First-principles data

Cd4SSeTe2 (Pm); optB88-vdW; enthalpy of formation -0.6 eV atom⁻¹
NiCu2Al3 (P4/mmm); PET-OMat-S (machine-learned potential); enthalpy of formation -0.4 eV atom⁻¹
Sr3GeS (P3m1); MACE-MPA-0 (machine-learned potential); enthalpy of formation -0.9 eV atom⁻¹
Au5Bi (R32); PET-OMat-S (machine-learned potential); enthalpy of formation 0.0 eV atom⁻¹
Fe2SnPb (P-6m2); DFT-PBEsol; enthalpy of formation 0.1 eV atom⁻¹
TaTiSi2 (Cmmm); DFT-PBE; enthalpy of formation -0.4 eV atom⁻¹
In2GaAlN4 (Pm); rVV10 (remark: doubtful: it includes the strain energy of another functional's geometry); enthalpy of formation -0.4 eV atom⁻¹
Ca3O2Se (I4/mmm); MACE-MPA-0 (machine-learned potential); enthalpy of formation -2.4 eV atom⁻¹
PtSeTe (P3m1); vdW-DF-cx (remark: doubtful: it includes the strain energy of another functional's geometry); enthalpy of formation -0.3 eV atom⁻¹
GeSi5N8 (Pm); vdW-DF2 (remark: doubtful: it includes the strain energy of another functional's geometry); enthalpy of formation -0.9 eV atom⁻¹
In4C3 (R-3m); DFT-r2SCAN (remark: doubtful: it includes the strain energy of another functional's geometry); enthalpy of formation 0.8 eV atom⁻¹
GaAlNP (P3m1); DFT-PBEsol; enthalpy of formation -0.5 eV atom⁻¹
AuCu3InBi (P-6m2); DFT-r2SCAN; enthalpy of formation 0.2 eV atom⁻¹
bismuth phosphide, atomically thin sheet; DFT-PBE (remark: doubtful: it includes the strain energy of another functional's geometry); enthalpy of formation 0.2 eV atom⁻¹
stannite copper iron tin sulfide; MACE-MPA-0 (machine-learned potential); enthalpy of formation -0.3 eV atom⁻¹; vs experimental value: formation enthalpy -417.3 kJ/mol, or -0.5406 eV/atom (298.15 K, calorimetry of reaction from binary sulfides)
MnSb2FeO6 (R3); DFT-PBE; enthalpy of formation -1.3 eV atom⁻¹